How well do first-principles methods describe CdGeO3 (C2/c)?

### Density
| source | value | notes |
|---|---|---|
| r²SCAN+rVV10 | 6.03 g/cm³ | calculated |
| HSE06 | 5.86 g/cm³ | calculated |
| PBE | 5.65 g/cm³ | calculated |
| r2SCAN | 5.94 g/cm³ | calculated |
| measured | 5.7 g/cm³ | diopside type, direct density measurement |

### Volume
| source | value | notes |
|---|---|---|
| r2SCAN | 13.02 Å³/atom | calculated |
| MACE-MPA-0 (machine-learned potential) | 13.65 Å³/atom | calculated |
| r²SCAN+rVV10 | 12.85 Å³/atom | calculated |
| PBE | 13.69 Å³/atom | calculated |
| PBEsol | 13.01 Å³/atom | calculated |
| HSE06 | 13.19 Å³/atom | calculated |
| measured | 13.41 Å³/atom | diffraction |
| measured | 12.98 Å³/atom | diffraction |